Calculated properties

CuTeSeBr (P2₁/c), temperature: 300
functional: Boltzmann equation in r²SCAN+rVV10
mean lattice thermal conductivity at 300 K by the Boltzmann equation in r2SCAN: 1.10 W/(m K)
lattice thermal conductivity in its worst direction at 300 K by the Boltzmann equation in r2SCAN: 0.59 W/(m K)
ratio of the best direction's lattice thermal conductivity to the worst's at 300 K by the Boltzmann equation in r2SCAN: 2.70
mean width of the phonons, as a share of their frequency, at 300 K by the Boltzmann equation in r2SCAN: 2.71 %
share of the lattice thermal conductivity that is tunnelling between modes at 300 K by the Boltzmann equation in r2SCAN: 7.36 %

HfBi (Pnma)
functional: r²SCAN
remark: the magnetic order is undecided
net moment: 0.10 μB/atom

Ru₆Ag₇Ge₂Si₃ (P4/mmm)
functional: r²SCAN
density: 10.00 g/cm³
energy above competing phases: 70 meV/atom
cohesive energy: 4.63 eV/atom
states at Fermi level: 0.36 per eV per atom

BaCaTaN₃ (C2/c)
functional: r²SCAN
density: 6.77 g/cm³
energy above competing phases: -7 meV/atom
cohesive energy: 5.81 eV/atom

Na₂Li₂BaBi₂(0001) slab (R-3m)
functional: r²SCAN+rVV10
ionization energy: 2.63 eV

Cu3PSe2S2 (Pmn21)
functional: r²SCAN+rVV10
net moment: 0.00 μB/atom

NdCrGeO₅ (Pbam)
functional: HSE06
remark: 4f levels left out
theoretical least direct gap: 4.74 eV

Ge7Si5 (P31m)
functional: HSE06
theoretical band gap: 0.80 eV

GdFeCo (Imma)
functional: r²SCAN
largest atomic moment: 7.45 μB
magnetisation: 0.96 T
size of the spin polarisation at Fermi level: 54 %
lead of parallel spins over the best other order: -168 meV per magnetic atom

NbS₄ (P4/mcc)
functional: r²SCAN, from the optical spectrum
plasma energy of the free electrons: 3.12 eV

SrBi₂Se₄ (R-3m)
functional: AMSET (on HSE06's bands)
mobility of electrons in the photodiode: 121.6 cm²/(V s)
mobility of holes in the photodiode: 27.6 cm²/(V s)

Cs5NiO2(O2)2 (P-1)
functional: Boltzmann equation in r²SCAN+U
mean width of the phonons, as a share of their frequency, at 300 K by the Boltzmann equation in r2SCAN+U: 9.05 %

CaTi₂SnO₆ (R3)
functional: G0W0 from r²SCAN, before the exciton
theoretical band gap by G0W0, before the exciton: 2.98 eV

half-Heusler HfCoBi(1 1 0) slab, spin-unpolarized
functional: r²SCAN
surface energy: 1.63 J/m2

ordered W₀.₂₅Mo₀.₇₅Se₂ (P6₃/mmc)
functional: HSE06+D3
theoretical least direct gap: 1.51 eV
density: 8.09 g/cm³
energy above competing phases: -1 meV/atom

CdZnSiTe₂Se₂ (C2), carriers: holes, per-atom: 0.1
functional: r²SCAN
superconducting temperature with 0.1 holes per atom in r2SCAN: 0.7 K
superconducting temperature by anisotropic theory with 0.1 holes per atom in r2SCAN: 0.8 K
electron-phonon coupling λ with 0.1 holes per atom in r2SCAN: 0.51
logarithmic mean energy of the phonons that couple with 0.1 holes per atom in r2SCAN: 5.9 meV

GaAlO₃ (R-3), temperature: 300, bands: hse06, carriers: electrons, doping: 19
functional: derived from HSE06 and from r²SCAN's bands fitted to HSE06's (with spin-orbit coupling)
theoretical band gap with spin-orbit coupling: 6.04 eV
experiment: GaAlO3 (alloy, R-3c): band gap 6.45 eV (film, XPS energy-loss onset)

ZnAl2SnN4 (P-42m)
functional: HSE06 with spin-orbit coupling where it matters, at 300 K
density-of-states mass of the holes in HSE06: 2.16 mₑ

CsCl2F (R3m)
functional: HSE06
theoretical band gap: 4.43 eV

Ba₂TiO₄ (P2₁/c)
functional: r²SCAN
volume: 17.8 Å³/atom
experiment: volume 17.65 Å³/atom (diffraction)

delta-GeS₂
functional: Boltzmann equation in r²SCAN+rVV10
share of the lattice thermal conductivity that is tunnelling between modes at 300 K by the Boltzmann equation in r2SCAN: 11.00 %
ratio of the best direction's lattice thermal conductivity to the worst's at 300 K by the Boltzmann equation in r2SCAN: 1.38
lattice thermal conductivity in its worst direction at 300 K by the Boltzmann equation in r2SCAN: 1.66 W/(m K)
mean width of the phonons, as a share of their frequency, at 300 K by the Boltzmann equation in r2SCAN: 0.80 %
mean lattice thermal conductivity in r2SCAN with dispersion forces at 300 K: 1.9 W/(m K)

Ag₃TaS₄ (Pnma)
functional: r²SCAN+rVV10
net moment: 0.00 μB/atom

monoclinic La₂Ti₂O₇
functional: r²SCAN
bulk modulus: 145 GPa

Fr₂SiO₃ (C2/m)
functional: GGA-PBEsol
shear modulus: 8 GPa
Young's modulus: 23 GPa

Cs₂KBi (P6₃/mmc)
functional: HSE06+D3
energy of formation: -0.48 eV/atom

LiVS₂ (P6₃/mmc)
functional: r²SCAN+rVV10
energy of formation: -1.33 eV/atom

Ba2Si5O12 (P213)
functional: r²SCAN0
volume: 11.3 Å³/atom

Cs₈Pt (I4/m)
functional: r²SCAN
theoretical band gap: 0.00 eV

BaSr3Sc2Ga2O10 (P1), temperature: 300
functional: HSE06
lattice thermal conductivity along c at 300 K by the Boltzmann equation in HSE06: 2.29 W/(m K)

ZrOS (P213)
functional: HSE06
net moment: 0.00 μB/atom